Crystal & Symmetry & experimental value & Functional & Bulk modulus [GPa] \\
\hline
η-Hf3N2 & - & - & DFT-r2SCAN & 223 \\
C3H4AgN3 & Pna21 & - & r²SCAN+rVV10 & 32 \\
intermetallic Ca3Ru4Ga4 & I-43m & - & DFT-r2SCAN & 98 \\
Y2Ir3CuSi4 & P-4m2 & - & DFT-r2SCAN & 172 \\
intermetallic TaNiPt2 & Pmmn & - & DFT-r2SCAN & 271 \\
intermetallic HfPt9In2 & P4/mmm & - & DFT-r2SCAN & 227 \\
intermetallic MgAu4Zn5 & C2/m & - & DFT-r2SCAN & 109 \\
intermetallic Zr3Co8Cu & R3m & - & DFT-r2SCAN & 164 \\
indium gallium oxide (In3Ga5O12) & Ia-3d & - & DFT-r2SCAN & 169 \\
NbPd7Sb2 & I4/mmm & - & DFT-r2SCAN & 151 \\
beryllium telluride (BeTe) & R-3m & BeTe (zinc blende (B3), F-43m): bulk modulus = 66.8 GPa (powder, 300 K) & r²SCAN+rVV10 & 29 \\
lanthanum cobalt nitride (La6Co2N) & C2/m & - & r²SCAN+rVV10 & 27 \\
UBi & R-3m & - & r²SCAN+rVV10 & 58 \\
intermetallic Ca4Mg3Zn2 & C2/m & - & DFT-r2SCAN & 25 \\
intermetallic SrCa2LaRu & P4/mmm & - & DFT-r2SCAN & 30 \\
intermetallic La2Pd3AuSn2 & P3m1 & - & DFT-r2SCAN & 84 \\
erbium manganese germanide (ErMn6Ge6) & P6/mmm & - & DFT-r2SCAN & 135 \\
CrBe12 & I4/mmm & - & DFT-r2SCAN & 120 \\
lanthanum cobalt iridium germanide (LaCoIrGe2) & I-4m2 & - & DFT-r2SCAN & 117 \\
intermetallic WMn4Al & F-43m & - & DFT-r2SCAN & 162 \\
scheelite-type YAsO4 & - & bulk modulus = 149 GPa (powder, 295 K, synchrotron XRD in a diamond-anvil cell) & DFT-r2SCAN & 159 \\
intermetallic BaPdGa3 & Cmcm & - & DFT-r2SCAN & 66 \\
copper tantalum vanadium sulfide (Cu6TaVS8) & P-4m2 & - & DFT-r2SCAN & 44 \\
LaIr2GeAs & P4/nmm & - & DFT-r2SCAN & 162 \\
yttrium ruthenium platinum silicide (Y2RuPt3Si4) & P-4m2 & - & DFT-r2SCAN & 174 \\
gallium aluminum vanadium fluoride (GaAlVF6) & P312 & - & r²SCAN+U & 43 \\
Mg3Pd2Au & P4/mmm & - & DFT-r2SCAN & 100 \\
Sr3Rh4Si4 & I-43m & - & DFT-r2SCAN & 110 \\
intermetallic Ti8Pd3Ag & P4/mmm & - & DFT-r2SCAN & 142 \\
intermetallic Nb2VAu2 & I4/mmm & - & DFT-r2SCAN & 189 \\
lanthanum copper silicide (La2Cu6Si3) & P-62m & - & DFT-r2SCAN & 100 \\
SrNiN & Pnma & - & DFT-r2SCAN & 75 \\